TiGeSi (#13) / PBEsol / lattice constant a: 4.873 Å / lattice constant b: 8.367 Å / lattice constant c: 4.956 Å / density: 5.606 g/cm³ / mean distance to the nearest neighbour: 2.566 Å / β of the conventional cell: 119.4 °
BaPtSb(11-20) surface (#187), film 11.5 angstroms in thickness / r2SCAN / work function: 3.58 eV
cubic calcium difluoride(111) surface, film 9.4 angstroms in thickness / PBEsol / surface energy: 0.42 J/m2; vs experiment: surface energy 0.45 J/m² (single crystal, (111) face, low temperature, cleavage)
VGe2Sb(11-20) surface (#160), film 5.4 angstroms in thickness / PBEsol / density of states within about 0.2 eV of the Fermi level: 0.506 states/eV per atom
ordered In0.6Al0.4P (#44) / revPBE / hole mass (harmonic mean over directions): 0.423 m_e
K2Pb2PSb (P3m1), Ge substituting for P, 1 in 4 / PBEsol0 (remark: doubtful: the moment doesn't fit the electron count, so bands are partly filled on this k-mesh) / net spin moment of the cell: 0.503 μB / largest spin moment on one atom: 0.126 μB
In2Ga2PSb2As (P1) / PET-MAD-S 1.6+D3(BJ) (machine-learned potential) / longitudinal speed of sound in a polycrystal: 4.185 km/s / transverse speed of sound in a polycrystal: 2.344 km/s / elastic Debye temperature: 258.3 K
Y2C, (11-20) film, about 7 Å thick, with La for the outermost Y / HSE06 / calculated band gap: 0.00 eV
GaAl2AsSb2 (Imm2), (100) surface, 4.2 Å film / PBEsol / mean distance to the nearest neighbour: 2.490 Å / distance between the film's outermost nuclei: 2.843 Å / shortest distance between two atoms: 2.413 Å
Co, (111) film, about 10 Å thick, with Pt for the outermost Co / vdW-DF / calculated band gap: 0.00 eV
ordered Sc0.75In0.25N (#65), N-site C (next to 2 In and 4 Sc), 1 out of 16 / r2SCAN (remark: doubtful: the moment doesn't fit the electron count, so bands are partly filled on this k-mesh) / net spin moment of the cell: 0.829 μB / largest spin moment on one atom: 0.255 μB
Fe3Co5Pt8 (Amm2), Mn substituting for Co (site 1 of 5), 10% Mn / PBEsol / lattice constant a: 2.676 Å / lattice constant b: 5.353 Å / lattice constant c: 29.51 Å / mean distance from the doped site to its 12 nearest neighbours: 2.662 Å / change in volume per atom: 0.627 %
HfZrVTe6 (#8) / PBE / calculated band gap: 0.00 eV
ordered MoSe0.5S1.5 (#8), 2D sheet, 2L / PBE+D3(BJ) / mean distance to the nearest neighbour: 2.421 Å / height between the outermost atoms: 9.610 Å / mean spacing of the layers: 6.151 Å
cubic rubidium hexaiodoplatinate(IV) / PBEsol / calculated band gap: 0.22 eV; vs experiment: band gap 1.33 eV (powder)
Zn4Se2TeS (I-42m), (100) surface, 8.5 Å film / r2SCAN / electron affinity: 3.83 eV
rock-salt RbF (Fm-3m), (001) surface, 8.4 Å film / HSE06@PBE / electron affinity: 0.68 eV
BiAsSe2Te (#160) / PBE+D3(BJ) / calculated smallest direct gap: 0.419 eV
AlGa3Te2Se2 (#156) / PET-OMat-S+D3(BJ) (machine-learned potential) / volume: 27.2 Å³/atom
NdRh2Si2 (#139) / PBEsol / density of states within about 0.2 eV of the Fermi level: 0.467 states/eV per atom
tetragonal double perovskite Sr2GaSbO6(100) surface, film 11.0 angstroms in thickness / MACE-MPA-0+D3(BJ) (machine-learned potential) / surface energy: 1.39 J/m2
WSeTe (P63mc), neutral Te-on-Se antisite, 24-atom cell / HSE06@PBE / calculated widest gap near the Fermi level: 1.150 eV / calculated gap between filled and empty levels: 1.150 eV
MoSSe (#44), 2D sheet, number of layers: 1 / MS2 / electron affinity: 4.07 eV
ThRh2Si2 (I4/mmm), Ga substituting for Si, 1 in 10 / r2SCAN / lattice constant a: 4.119 Å / lattice constant c: 10.13 Å / mean distance from the doped site to its 5 nearest neighbours: 2.504 Å / change in volume per atom: 0.764 %